Simulation summary

When a (111)-oriented surface of cuprite (Cu₂O) (5.0 Å thick) is calculated with PBE, the E_vac − E_VBM is 5.24 eV. When the (111) surface of Cu2O (Pn-3m) is measured, the ionisation energy is 5.78 eV ((111) face, 90 K, 6 eV laser photoemission).
When a Ba atom occupying a Sr lattice site (BaSr) in tetragonal SrC₂ [#139] (substituted fraction x = 1/8) is calculated with WC (remark: doubtful: it includes the strain energy of another functional's geometry), the substitutional energy is 0.35 eV.
When a Bi atom occupying a W lattice site (BiW) in NbWCN [#25] (dopant: Bi, 12.5%) is calculated with PBE, the unit-cell parameter a is 2.906 angstrom, the length of lattice vector b is 2.986 angstrom, the c is 5.133 angstrom, the average distance from the impurity site to the 6 nearest atoms is 2.428 angstrom and the change in average atomic volume is 3.087 %.
When BaSrZrTiO₆ [#216] is calculated with HSE06 (remark: doubtful: it includes the strain energy of another functional's geometry), the ΔE_mix vs. I4mm BaSrTi₂O₆ and I4mm BaSrZr₂O₆ is -0.360 meV/atom.
When InGaPSb [R3m] is calculated with PET-OMat-S (machine-learned potential), the mean atomic volume is 28.4 Å³ per atom.
When a W atom occupying a Mo lattice site (WMo) (next to 4 S and 2 Se) in Mo₂S₃Se [#2] (substituted fraction x = 1/8) is calculated with PBE+D3(BJ), the calculated width of the largest electronic gap close to EF is 0.723 eV and the calculated HOMO-LUMO gap is 0.723 eV. When Mo2S3Se (alloy, P63/mmc) is measured, the optical gap is 1.79 eV (1 layer, photoluminescence).
When a (100)-oriented surface of rutile-type SiO₂ (8.5 Å thick) is calculated with PBE, the electron affinity χ is 4.08 eV. Experiment gives SiO2 (phase not stated) an electron affinity of 0.9 eV.
We ran MACE-MPA-0+D3(BJ) (machine-learned potential) on Al2CO [P-6m2] and found that its mean atomic volume is 10.8 Å³ per atom.